Computed values

formula & space group & system & method & remark & result & measured \\
\hline
PbSnTe$_2$ & R3m, #160 & (11-20)-oriented surface, 6.6 Å thin film & PBEsol & - & IP 4.4 eV & - \\
PdFeTe$_2$ & P-3m1, #164 & (10-10)-oriented surface, 10.3 Å thin film & r2SCAN+rVV10 & doubtful: it includes the strain energy of another functional's geometry & E$_{surf}$ 0.6 J m-2 & - \\
rhombohedral Ba$_2$BiTaO$_6$ & - & - & AM05 & - & theoretical widest DOS gap near the Fermi level E$_F$ 2.502 eV; theoretical gap between the highest occupied and lowest unoccupied levels 2.502 eV & Ba2BiTaO6 (R-3): band gap = 3.2 eV (film, 40 nm, optical absorption) \\
ScNi$_4$Au & F-43m, #216 & - & HSE06 & - & electronic DOS in a window of about ±0.4 eV centered on the Fermi energy 0.512 states/eV per atom & - \\
MgZn7S7Te & P1 & neutral S vacancy (site 5 of 7), 32-atom cell, from the pure elements & HSE06 & - & E$_f$ 3.6 eV & - \\
Ga$_3$Al$_2$As$_5$ & I-4m2, #119 & germanium dopant on a gallium site (GeGa) (site 2 of 2), 1-in-9 replacement & vdW-DF3-opt2 & doubtful: it includes the strain energy of another functional's geometry & substitution energy E$_{sub}$ 1.4 eV & - \\
Y2AgSn & P4/mmm & - & r2SCAN & - & electronic DOS in a window of about ±0.4 eV centered on the Fermi energy 0.715 states/eV per atom & - \\
Ca$_4$Al$_3$Si & Pmm2, #25 & neutral calcium vacancy defect (VCa) (next to 5 Al and 2 Si), pure-element reservoirs, 32-atom supercell & PBEsol & - & E$_f$ 2.5 eV & - \\
GeSi$_5$C$_5$Sn & P3, #143 & boron dopant on a carbon site (BC) (site 2 of 3), 1-in-30 replacement & PBEsol & doubtful: the moment doesn't fit the electron count, so bands are partly filled on this k-mesh & theoretical widest DOS gap near the Fermi level E$_F$ 1.249 eV; theoretical gap between the highest occupied and lowest unoccupied levels 0.000 eV & - \\
In6BiSb2Se3 & C2/m & - & PET-MAD-S 1.6 (machine-learned potential) & doubtful: the cell and its end members may not have kept one structure & enthalpy of mixing ΔH$_{mix}$ from the P4/mmm end members In$_2$SbSe and In$_2$BiSe 0.028 meV atom⁻¹ & - \\
Ca2LaRuO6 & Pc & - & AM05 & not the ground state & highest spin magnetic moment among all atomic sites 1.868 Bohr magnetons & - \\
Ba$_2$NF & R-3m, #166 & - & PBEsol+D3(BJ) & doubtful: it includes the strain energy of another functional's geometry & formation energy -1.9 eV per atom & - \\
MgHf$_2$Ir$_3$ & P4/mmm, #123 & - & r2SCAN-L & - & electronic DOS in a window of about ±0.2 eV centered on the Fermi energy 0.415 states/eV per atom & - \\
fergusonite yttrium orthoniobate & - & bismuth dopant on a niobium site (BiNb), 1-in-4 replacement & r2SCAN & - & substitution energy E$_{sub}$ 7.8 eV & - \\
Sn$_4$GeS$_4$Se & Cm, #8 & antimony dopant on a tin site (SbSn) (site 1 of 4), 1-in-12 replacement & PBEsol & doubtful & substitution energy E$_{sub}$ 0.9 eV & - \\
Sc$_3$CoAl$_3$Sn$_2$ & P-62m, #189 & - & MACE-MPA-0 (machine-learned potential) & - & C$_{44}$ 66.36 GPa; ν (Hill average) 0.253; v$_L$ (polycrystal) 5.401 km s⁻¹; transverse sound velocity v$_t$ of the polycrystalline aggregate 3.104 km s⁻¹; Debye characteristic temperature from elastic data 383.8 K & - \\